DFT results

Q: What does PBE0 give for iridium diselenide (#62)?
A: The volume is 19.5 Å³ per atom.
Experiment gives IrSe2 (Pnma) a volume of 19.35 Å³/atom (diffraction).

Task: estimate the HISS result for BaHgSe2 (Pmc21) (on the r2SCAN+rVV10 structure).
Answer: calculated least direct gap 1.89 eV
As measured, it has a band gap of 1.56 eV (optical diffuse reflectance spectroscopy).

Task: estimate the HSE06 with spin-orbit coupling result for γ-Si3N4 (Fd-3m) (on the r2SCAN structure).
Answer: calculated least direct gap 4.78 eV
Experimentally, Si3N4 (Fd-3m) has a band gap of 4.8 eV (cubic spinel, powder, soft X-ray absorption and emission spectroscopy).

Q: What does LAK give for rock-salt strontium telluride (#225)?
A: The lattice constant a is 6.783 Å.
Experimentally, SrTe (Fm-3m) has a = 6.66 Å (NaCl type, 298 K).